Pt2TiS2Se4, ultrathin sheet, uniaxial ε = -1% along the shortest lattice translation / LDA / directional harmonic mean hole mass ⟨1/mh*⟩⁻¹ 0.264 m_e
AlCuPt2 [P4/mmm, #123], [110] axis strained uniaxially by -1.5% / TPSS / density of states within about 0.2 eV of the Fermi energy 0.192 states/eV per atom / average Fermi velocity 5.934 10⁵ m/s
In2GaN3 [P3m1], -4.5% biaxial strain in the (0001) plane, other dimensions held / PBEsol / energy relative to the unstrained structure 66.82 meV/atom / half-trace of the in-plane stress tensor (compression negative) -18.28 GPa
ordered WS1.2Se0.8 [Cm, #8], -2.4% (001) biaxial strain / HSE06@PBE / calculated smallest valence-to-conduction band gap at the same k-point 1.857 eV
FeNi3B4 [Pm] / PET-OMat-S (machine-learned potential) / atomic volume 8.0 A^3/atom
TaTe2, sheet / PBE / lowest optical-branch frequency at the BZ center (negative for an imaginary mode) 104.3 cm⁻¹
MgSiO3 [R32, #155], [1-100] axis strained uniaxially by +2.4% / rigid-ion Morse (force field) / atomic volume 9.2 A^3/atom [experiment: unstrained MgSiO3 (Pbca): volume 10.41 Å³/atom (diffraction)]
Pd3AlPb2I2 [Imm2] / r2SCAN+rVV10 (remark: doubtful: it includes the strain energy of another functional's geometry) / E_f -0.35 eV atom⁻¹
Ga2YN3 [Cmcm, #63] / MACE-MPA-0 (machine-learned potential) / E_f -0.49 eV atom⁻¹
SnPbGe2Se4 [Pm], +0.75% biaxial strain in the (001) plane / LDA / directional harmonic mean hole mass ⟨1/mh*⟩⁻¹ 0.375 m_e / energy relative to the unstrained structure 0.810 meV/atom / half-trace of the in-plane stress tensor (compression negative) 0.706 GPa
Ga5AlP6 [C222], +1.2% biaxial strain in the (001) plane / r²SCAN / atomic volume 20.6 A^3/atom
Ba2GeTe3 [P-3m1, #164] / SevenNet-0 (machine-learned potential) / modulus of rigidity (Hill average) 17.06 GPa / isotropic Young's modulus in the Voigt–Reuss–Hill (VRH) scheme 43.52 GPa / Hill-averaged Poisson ratio 0.276 / polycrystalline longitudinal sound velocity 3.202 km/s / isotropic aggregate VS 1.782 km/s / Debye temperature ΘD from the average sound velocity 176.3 K